{"formula": "ScTeCl", "case": "sheet, +3.6% in-plane uniaxial strain perpendicular to the shortest lattice vector", "xc": "LDA", "lattice parameter along the a axis [angstrom]": 4.253, "lattice parameter b [angstrom]": 6.145, "mean nearest-neighbour distance [angstrom]": 2.414, "distance between the outermost atomic planes [angstrom]": 5.543, "minimum first-shell distance around Te [angstrom]": 2.776, "longest Te–X distance (X = first-shell neighbor) [angstrom]": 2.787}
{"formula": "orthorhombic ordered Cd0.75Hg0.25S0.5Se0.5", "sg": "Pmm2, No. 25", "xc": "PBEsol", "atomic volume [Å³/atom]": 26.5}
{"formula": "TiSi2C2Sn", "sg": "P3m1", "xc": "PBEsol", "remark": "doubtful", "spin polarization near EF [%]": 35.71}
{"formula": "monoclinic InGaNSb", "sg": "Cm, No. 8", "xc": "r2SCAN", "DOS near EF (about ±0.2 eV) [states/eV per atom]": 0.310, "average Fermi velocity [10⁵ m/s]": 6.502}
{"formula": "Ge3Si7", "sg": "R3m", "case": "+1.6% biaxial strain in the (010) plane, other dimensions held", "xc": "PBEsol", "mean nearest-neighbour distance [angstrom]": 2.400, "minimum first-shell distance around Si [angstrom]": 2.380, "longest Si–X distance (X = first-shell neighbor) [angstrom]": 2.444}
{"formula": "KCdSb", "sg": "P4/nmm", "case": "-3% biaxial strain in the (001) plane, other dimensions held", "xc": "B3LYP", "theoretical minimum direct band gap [eV]": 0.842}
{"formula": "In2Ga2P3Sb", "sg": "Pm", "case": "on the lattice of In2Ga2As3Sb", "xc": "PBE+D3(BJ)", "theoretical electronic band gap [eV]": 0.00}
{"formula": "orthorhombic NbAg", "sg": "Cmmm, No. 65", "xc": "MACE-MPA-0 (machine-learned potential)", "remark": "doubtful: it relaxed to a cell whose proportions differ from the given one's by over 8%", "E_f [eV/atom]": 0.23}
{"formula": "rhombohedral ordered GaSe0.75S0.25", "sg": "R3m, No. 160", "xc": "BLYP+D3(BJ)", "atomic volume [Å³/atom]": 23.8}
{"formula": "IrCo3", "sg": "Cmmm", "xc": "TPSS", "remark": "doubtful: it includes the strain energy of another functional's geometry", "E_f [eV/atom]": 0.06}
{"formula": "trigonal LaTiSc2O6", "sg": "P-3m1, No. 164", "xc": "r2SCAN", "magnetization M [μ_B/atom]": 0.10}
{"formula": "trigonal NbWS3Te", "sg": "P3m1, No. 156", "xc": "LDA", "DOS near EF (about ±0.2 eV) [states/eV per atom]": 0.463}
{"formula": "monoclinic Co4PtSi10", "sg": "C2/m, No. 12", "xc": "PBE", "E_f [eV/atom]": -0.47}
{"formula": "NiSb2", "sg": "Pnnm", "case": "-0.8% biaxial strain in the (010) plane", "expt.": "unstrained NiSb2 (Pnnm): volume 19.00 Å³/atom (diffraction)", "xc": "r2SCAN", "atomic volume [Å³/atom]": 20.9}
{"formula": "hexagonal CsLaO2", "sg": "P63/mmc, No. 194", "case": "fixed CsInO2 cell", "xc": "PBEsol", "mean nearest-neighbour distance [angstrom]": 2.464, "average nearest-neighbor distance at the 6-coordinate La site [angstrom]": 2.336}
{"formula": "cubic ordered Al0.125In0.125Ga0.75Sb", "sg": "F-43m, No. 216", "xc": "PET-OMat-S (machine-learned potential)", "atomic volume [Å³/atom]": 30.8}
{"formula": "monoclinic ordered InP0.25As0.5Sb0.25", "sg": "Cm, No. 8", "case": "-2.25% biaxial strain in (001), no Poisson relaxation", "xc": "MACE-MPA-0 (machine-learned potential)", "E_strain [meV atom⁻¹]": 11.54, "average in-plane stress (σxx + σyy)/2 (tensile > 0) [GPa]": -2.845}
{"formula": "tetragonal PbTiO2Se", "sg": "P4/mmm, No. 123", "xc": "PBEsol", "atomic volume [Å³/atom]": 16.2}
{"formula": "orthorhombic WAl", "sg": "Cmmm, No. 65", "xc": "LDA", "DOS near EF (about ±0.2 eV) [states/eV per atom]": 0.445, "average Fermi velocity [10⁵ m/s]": 7.142}
{"formula": "iron thiophosphate", "case": "sheet", "xc": "PBEsol", "largest local magnetic moment (spin contribution) [μB]": 3.049}
{"formula": "hexagonal TiMoGe2", "sg": "P-6m2, No. 187", "xc": "PBE", "atomic volume [Å³/atom]": 16.1}
{"formula": "tetragonal PbSnO2S", "sg": "P4/mmm, No. 123", "xc": "RPBE", "E_f [eV/atom]": -0.72}
{"formula": "Mo2S3Se", "case": "sheet, +2% biaxial strain in its plane", "xc": "GFN1-xTB (tight binding)", "theoretical minimum direct band gap [eV]": 1.183}
{"formula": "Sn3S2Se", "sg": "Immm", "xc": "PET-OMat-S (machine-learned potential)", "atomic volume [Å³/atom]": 25.9}
{"formula": "BaCoS2", "sg": "P4/nmm", "xc": "PBE", "magnetization M [μ_B/atom]": 0.04}
{"formula": "monoclinic ordered Ta0.25Nb0.75As0.5P0.5", "sg": "Cm, No. 8", "xc": "PET-OMat-S (machine-learned potential)", "bulk modulus B0 [GPa]": 177}
{"formula": "trigonal PbZnSe2", "sg": "P3m1, No. 156", "xc": "PBEsol", "mass density [g/cc]": 6.186, "mean nearest-neighbour distance [angstrom]": 2.557, "lattice parameter along the a axis [angstrom]": 4.045, "lattice constant c [angstrom]": 8.158, "average nearest-neighbor distance at the 4-coordinate Zn site [angstrom]": 2.462}
{"formula": "trigonal Hf2Zr3TaN6", "sg": "P3m1, No. 156", "xc": "AM05", "atomic volume [Å³/atom]": 11.4}
{"formula": "monoclinic TaNbO5", "sg": "Pm, No. 6", "case": "at p = 4 GPa", "xc": "LDA", "lattice parameter along the a axis [angstrom]": 3.778, "lattice parameter b [angstrom]": 3.792, "lattice constant c [angstrom]": 6.669, "mass density [g/cc]": 6.396, "mean nearest-neighbour distance [angstrom]": 1.893, "longest Ta–X distance (X = first-shell neighbor) [angstrom]": 2.123}
{"formula": "SnGeO2", "sg": "Cm", "xc": "LDA", "remark": "doubtful: it includes the strain energy of another functional's geometry", "E_f [eV/atom]": -1.29}
{"formula": "monoclinic ordered Cd0.25Zn0.75S0.25Te0.75", "sg": "Pm, No. 6", "case": "+2% (001) biaxial strain", "xc": "HSE06@PBE", "theoretical minimum direct band gap [eV]": 1.504}
{"formula": "SnC", "sg": "P3m1", "xc": "LDA", "atomic volume [Å³/atom]": 15.6}